DD-RSH-CAM with spin-orbit coupling predicts that Mg$_4$CdTe$_5$ (space group P3m1) has a calculated band gap of 2.9 eV. r2SCAN meta-GGA gives Sr$_2$BiScO$_6$ (space group P2$_1$/c) a bulk modulus B of 141 GPa. GGA-PBEsol gives Y8C3N (space group R-3m) a modulus of rigidity of 35 GPa and a Young's modulus E of 89 GPa. DFT-LDA predicts that Gd$_4$Au$_2$O$_9$ (space group Pbcn) (compare: elements) has a volume in the local-density approximation of 13.08 Å³/atom, a LDA-calculated formation enthalpy ΔH$_f$ at 0 K of -2.729 eV per atom and a LDA max. site moment of 6.76 μB. In experiments on it, the volume is 14.50 Å³/atom (diffraction). r2SCANh predicts that Zn$_3$BeS$_4$ (space group R3m) has a calculated band gap of 3.8 eV. r2SCAN+rVV10 predicts that CdGa$_4$Sb$_4$S (space group Cm) has a pressure dependence of the mean index of refraction d⟨n⟩/dP of -40.61 10⁻³ per GPa, a maximum stress-optic coefficient of 31.4 per TPa, a largest longitudinal-mode acousto-optic figure of merit of 140.93 10⁻¹⁵ s³/kg and a largest Brillouin scattering figure of merit n⁷p²/ρv of 4462.8 10⁻⁹ m² s/kg. r2SCAN meta-GGA predicts that CuInGeSe4 (space group I-4) has a bulk modulus B of 37 GPa. r2SCAN+rVV10 predicts that BaPb$_3$Te$_4$ (space group R-3m) (temperature: 300) has a lattice contribution to the thermal conductivity at 300 K, maximized over direction (Boltzmann equation, r2SCAN functional) of 0.85 W m⁻¹ K⁻¹, an isotropic average of the lattice thermal conductivity tensor at 300 K without isotopic disorder (phonon Boltzmann equation, r2SCAN meta-GGA) of 0.84 W m⁻¹ K⁻¹, a four-phonon contribution to the total scattering rate of heat-carrying phonons at 300 K (BTE, r2SCAN) of 15.2 %, a phonon MFP at 50% of cumulative κ$_L$ at 300 K from the Boltzmann transport equation with r2SCAN of 9.0 nm, a r2SCAN phonon thermal conductivity in the a direction at 300 K from Boltzmann transport theory of 0.85 W m⁻¹ K⁻¹ and a κ$_{ph}$(300 K) parallel to b from the Peierls–Boltzmann equation at the r²SCAN level of 0.85 W m⁻¹ K⁻¹. r2SCAN+rVV10 predicts that Er4CdS7 (space group Cm) has a bulk modulus B of 86 GPa. r2SCAN with the gap of HSE06, with independent particles gives Sr$_5$Nb$_4$O$_{15}$ (space group P-3c1) (gap: HSE06) a max. principal optical refractive index extrapolated to zero photon energy of 2.12 and a Wemple–DiDomenico oscillator energy of 8.4 eV. r2SCAN+rVV10 predicts that KSnO$_2$ (space group P2$_1$/c) has a V/N of 17 Å³/atom. r2SCAN meta-GGA gives GaAl$_2$N$_3$ (space group Cm) a largest principal value of the lattice thermal conductivity tensor at 300 K calculated with the r²SCAN functional of 155.99 W m⁻¹ K⁻¹. HSE06 hybrid DFT gives Ho3GaTe2 (space group C2/m) (remark: 4f levels left out) a calculated band gap of 0.0 eV. r2SCAN meta-GGA gives a (0001)-oriented FeTa$_3$S$_6$ surface (space group P6$_3$22) a surface energy σ of 0.6 J/m². r2SCAN+rVV10 predicts that a (11-20) slab of cinnabar (HgS) (space group P3$_2$21) has a surface energy σ of 0.4 J/m². r2SCAN meta-GGA gives Au$_2$Cd$_3$ (space group P-3m1) (wavelength: 248, thickness: 10) a lowest principal plasma energy of 7.26 eV, a middle principal plasma frequency normalised by the highest of 1, a R at 248 nm of 52 %, a negative of the ratio of the real to the imaginary part of the permittivity at 248 nm of 0.95, a lightness index L* of 84 and a CIELAB a* of -1. r2SCAN meta-GGA gives MnCoAl2 (space group I4/mmm) a V/N of 13 Å³/atom. r2SCAN meta-GGA gives Sr2LaTa3O11 (space group Immm) a V/N of 14 Å³/atom. In the lab, it shows a volume of 13.71 Å³/atom (diffraction). r2SCAN+U predicts that Ba$_3$Mn$_2$RuO$_9$ (space group Cm) has a V/N of 14 Å³/atom. r2SCAN+rVV10, for the best-conducting or the mean polarisation predicts that Bi$_3$SeS$_3$ (space group P2$_1$/m) has a lowest plasmon energy for the most conductive or the average polarisation of 1.55 eV. r2SCAN+rVV10, with independent particles gives TaIr$_5$ (space group P4/mmm) a k (film, λ = 193 nm) of 2.46, a thin-film refractive index (n) at λ = 193 nm of 1.16 and a thickness giving an optical density (OD) of 3 at a wavelength of 193 nm of 45 nm. r2SCAN+rVV10, with independent particles predicts that CaIn$_2$Bi (space group P4/nmm) has a k (film, λ = 193 nm) of 1.84 and a thin-film refractive index (n) at λ = 193 nm of 0.70. HSE06 hybrid DFT predicts that Cu$_2$SnSe$_2$S (space group Cc) has a calculated band gap of 0.4 eV. linear response in r2SCAN predicts that Sc$_2$Ti$_2$N$_3$ (space group R-3m) (spin-orbit: if heavy) has a dimensionless e-ph coupling constant of 0.35. r2SCAN, at 300 K with vibrations predicts that Sc2CdN (space group Pmmn) has a phonon-corrected volume V at 300 K from the r2SCAN meta-GGA of 16.90 Å³/atom. phonons at Γ and the response to a field (r2SCAN+rVV10) predicts that TlIn$_5$S$_6$ (space group P2$_1$/m) has a static dielectric constant used in AMSET of 20.2 and an effective polar-mode energy E$_{po}$ of 21 meV. r2SCAN meta-GGA predicts that Sc$_2$Cu$_5$Ga$_3$ (space group Cmc2$_1$) has a bulk modulus B of 115 GPa. Boltzmann equation in r2SCAN gives Gd$_6$TeO$_{12}$ (space group R-3) (remark: without scattering by spins) a κ$_L$ anisotropy (max/min) at 300 K from the r²SCAN phonon BTE of 1.25, a lowest principal lattice thermal conductivity at 300 K from the phonon Boltzmann equation with r2SCAN force constants of 4.93 W m⁻¹ K⁻¹ and a lattice thermal conductivity (κ$_{xx}$ + κ$_{yy}$ + κ$_{zz}$)/3 at 300 K in r2SCAN of 5.35 W m⁻¹ K⁻¹. r2SCAN meta-GGA gives ZrNbCu (space group P4/nmm) an E$_f$ of -0.1 eV per atom. r2SCAN+rVV10 predicts that MgCdS$_2$ (space group P-4m2) has a calculated minimum direct band gap of 2.61 eV. r2SCAN+rVV10 predicts that a (10-1)-oriented Ba$_3$Cd$_2$Bi$_2$Sb$_2$ surface (space group C2/m) has a surface energy σ of 0.5 J/m². evGW0 gives HgIn$_4$As$_4$Se (space group R3m) a calculated band gap of 0.4 eV.